Computed values

Ta2NbW3C6 (Cm), Mo substituting for W (site 2 of 3), 1 in 6
functional: DFT (r2SCAN)
length of lattice vector a: 5.965 Å
b: 5.716 Å
lattice parameter c: 7.867 Å
doped-site bond distance d_avg, averaged over the 6 nearest neighbours: 2.237 Å
per-atom volume change ΔV/V0: -0.037 %

reidite (zirconium silicate), point defect Pt_Si, 1/8 substitution
functional: DFT (r2SCAN)
length of lattice vector a: 4.791 Å
lattice parameter c: 10.51 Å
per-atom volume change ΔV/V0: 1.865 %

Sc2WRh9 (P4/mmm), Ta substituting for Sc, 1 in 8
functional: DFT (r2SCAN)
length of lattice vector a: 3.869 Å
lattice parameter c: 11.65 Å
doped-site bond distance d_avg, averaged over the 12 nearest neighbours: 2.730 Å
per-atom volume change ΔV/V0: -0.233 %

BiGaO3 (Pcca)
functional: hybrid DFT (HSE06)
length of lattice vector a: 5.440 Å
b: 5.124 Å
lattice parameter c: 10.06 Å
mass density: 7.739 g/cm3
mean distance to the closest neighbouring atom: 1.916 Å
minimum atomic pair distance r_min: 1.853 Å
measured: a = 5.416, b = 5.133, c = 9.937 Å (time-of-flight neutron powder diffraction, on the paper's own axes)

AuCu4Sn3 (No. 25)
functional: DFT (r2SCAN)
length of lattice vector a: 4.212 Å
b: 4.989 Å
lattice parameter c: 6.866 Å

Sn4Si3Ge5 (Cm), Ga substituting for Sn (site 2 of 4), 6.25% Ga
functional: DFT (r2SCAN)
length of lattice vector a: 21.62 Å
b: 4.134 Å
lattice parameter c: 6.868 Å
doped-site bond distance d_avg, averaged over the 4 nearest neighbours: 2.518 Å
per-atom volume change ΔV/V0: -1.118 %

LiMgInO3 (Imm2), N substituting for O (site 3 of 3), 1 in 15
functional: DFT (r2SCAN)
length of lattice vector a: 3.091 Å
b: 4.263 Å
lattice parameter c: 9.410 Å
doped-site bond distance d_avg, averaged over the 6 nearest neighbours: 2.243 Å
per-atom volume change ΔV/V0: 1.066 %

AgCuAlGaSe2Te2 (No. 5)
functional: hybrid DFT (HSE06)
length of lattice vector a: 8.497 Å
b: 11.58 Å
lattice parameter c: 5.975 Å
mass density: 5.380 g/cm3
mean distance to the closest neighbouring atom: 2.511 Å
average distance d_avg from Al to the 4 nearest atoms: 2.513 Å

Cs2PSe5 (No. 2)
functional: DFT (r2SCAN)
length of lattice vector a: 7.500 Å
b: 7.615 Å
lattice parameter c: 10.32 Å

IrGaS (Pmn21), Br substituting for S, 1 in 8
functional: DFT (r2SCAN)
length of lattice vector a: 2.964 Å
b: 5.469 Å
lattice parameter c: 6.174 Å
doped-site bond distance d_avg, averaged over the 4 nearest neighbours: 2.589 Å
per-atom volume change ΔV/V0: 2.378 %

YPdAs (No. 62)
functional: DFT-PBEsol
length of lattice vector a: 6.948 Å
b: 4.096 Å
lattice parameter c: 7.842 Å
mass density: 8.043 g/cm3
mean distance to the closest neighbouring atom: 2.695 Å
average distance d_avg from Pd to the 12 nearest atoms: 2.960 Å

B2 RhIn, point defect Nb_Rh, 1/16 substitution
functional: DFT (r2SCAN)
length of lattice vector a: 3.217 Å
doped-site bond distance d_avg, averaged over the 8 nearest neighbours: 2.835 Å
per-atom volume change ΔV/V0: 1.204 %

Nb3Au (Pm-3n), V substituting for Nb, 4.17% V
functional: DFT (r2SCAN)
length of lattice vector a: 5.207 Å
doped-site bond distance d_avg, averaged over the 14 nearest neighbours: 3.007 Å
per-atom volume change ΔV/V0: -0.588 %

V6WSi (Pm-3), Ti substituting for V, 1 in 24
functional: DFT (r2SCAN)
length of lattice vector a: 4.770 Å
doped-site bond distance d_avg, averaged over the 14 nearest neighbours: 2.792 Å
per-atom volume change ΔV/V0: 0.747 %

barium polonide (No. 225)
functional: hybrid DFT (HSE06)
length of lattice vector a: 7.180 Å
mass density: 6.215 g/cm3
mean distance to the closest neighbouring atom: 3.590 Å
average distance d_avg from Ba to the 6 nearest atoms: 3.590 Å
measured: a = 7.119 Å, density = 6.3 g/cm³ (halite type)

ZnGeO3 (Pnma), Sn substituting for Ge, 1 in 8
functional: DFT (r2SCAN)
length of lattice vector a: 5.110 Å
b: 7.384 Å
lattice parameter c: 5.028 Å
doped-site bond distance d_avg, averaged over the 6 nearest neighbours: 2.032 Å
per-atom volume change ΔV/V0: 2.408 %

Sr2RhNi3Sb4 (No. 21)
functional: DFT (r2SCAN)
remark: doubtful: the k-mesh, or the interpolation on it, may be too coarse
length of lattice vector a: 6.390 Å
b: 6.447 Å

Y3Pb2Si2 (No. 2)
functional: DFT (r2SCAN)
length of lattice vector a: 4.263 Å
b: 6.028 Å
lattice parameter c: 7.777 Å
mass density: 7.047 g/cm3
mean distance to the closest neighbouring atom: 2.745 Å
average distance d_avg from Pb to the 9 nearest atoms: 3.212 Å

Hf2Nb3MoN6 (No. 38)
functional: DFT (r2SCAN)
length of lattice vector a: 5.575 Å
b: 3.003 Å
lattice parameter c: 15.55 Å
mass density: 10.40 g/cm3
mean distance to the closest neighbouring atom: 2.193 Å
average distance d_avg from Hf to the 6 nearest atoms: 2.255 Å

Y3Cu2Ga9 (C2/m)
functional: DFT (r2SCAN)
length of lattice vector a: 12.84 Å
b: 9.846 Å
lattice parameter c: 4.163 Å

RhPt2CuAl8 (No. 89), point defect Ga_Al, 1/16 substitution
functional: DFT-PBEsol
length of lattice vector a: 6.004 Å
lattice parameter c: 5.182 Å
doped-site bond distance d_avg, averaged over the 15 nearest neighbours: 2.997 Å
per-atom volume change ΔV/V0: 0.083 %

TaMoN (No. 129), point defect Mg_Mo, 1/8 substitution
functional: DFT (r2SCAN)
length of lattice vector a: 3.078 Å
lattice parameter c: 7.830 Å
mean separation between the doped site and its nearest neighbour (NN): 2.193 Å
per-atom volume change ΔV/V0: 0.267 %

Rh2Al5 (No. 194), point defect Mo_Rh (12-fold site), 1/8 substitution
functional: DFT (r2SCAN)
length of lattice vector a: 7.901 Å
lattice parameter c: 7.918 Å
doped-site bond distance d_avg, averaged over the 12 nearest neighbours: 2.713 Å
per-atom volume change ΔV/V0: 1.229 %

orthorhombic calcium titanate (No. 62), point defect Mo_Ti, with 12.5% molybdenum
functional: DFT (r2SCAN)
length of lattice vector a: 5.466 Å
b: 7.647 Å
lattice parameter c: 5.374 Å
doped-site bond distance d_avg, averaged over the 6 nearest neighbours: 1.987 Å
per-atom volume change ΔV/V0: 0.818 %